Calculated properties

[PET-MAD-S 1.6 (machine-learned potential)] GaBiAg2Se4 (P-1), P-1 site ordering: formation enthalpy = -0.39 eV/atom
[PBEsol] RhCo4Ir3 (P4mm), at a pressure of 1.5 GPa: volume = 12.1 Å3/atom
[HSE12] MgTiZnGa (Pmmm): density of states N(E) averaged over approximately E_F ± 0.2 eV = 0.274 states/eV per atom, ⟨v_F⟩ = 7.640 10⁵ m/s
[rev-vdW-DF2] PtMo2TaSe8 (P2/m): formation enthalpy = -0.42 eV/atom
[PBEsol+D3(BJ)] MgSnBr6 (P312): incompressibility = 38 GPa
[LDA] NbVS4 (C2/m) (remark: doubtful: it includes the strain energy of another functional's geometry): formation enthalpy = -1.28 eV/atom
[HSE06] VGaSe4 (Pnc2): density of states N(E) averaged over approximately E_F ± 0.4 eV = 0.304 states/eV per atom
[HSE12+SOC] Ag4RbFr3 (Pmmm): calculated E_g = 0.00 eV
[PET-OMAD-S+D3(BJ) (machine-learned potential)] C10H9NO2 (P21), at 2 GPa: volume = 8.2 Å3/atom [lab value: C10H9NO2 (P21) at ambient pressure: volume 9.85 Å³/atom (294 K, diffraction)]
[PET-OMat-S (machine-learned potential)] GaZnNb (P6_3/mmc): lowest zone-center optical phonon frequency (negative if imaginary) = 78.99 cm-1
[RS-DDH] α-quartz silica: calculated E_g = 10.13 eV [lab value: band gap 8.9 eV (hexagonal, direct)]
[HSE06] Ga5Al3Ca2 (Amm2), +3% equibiaxial strain in (010): calculated E_g = 0.00 eV
[PBEsol] Nb12Li7O24 (P-1): incompressibility = 120 GPa
[PBEsol] CmS2 (P2_1/m): volume = 19.6 Å3/atom
[PBEsol] MgHgTe2 (P3m1): volumetric mass density = 5.858 g/cc, average nearest-neighbour interatomic distance = 2.800 Å, lattice parameter a = 4.590 Å, c lattice constant = 7.460 Å, average Mg-site bond length (4 nearest neighbors) = 2.792 Å
[PBEsol] Al2GaScN4 (P1): volume = 11.6 Å3/atom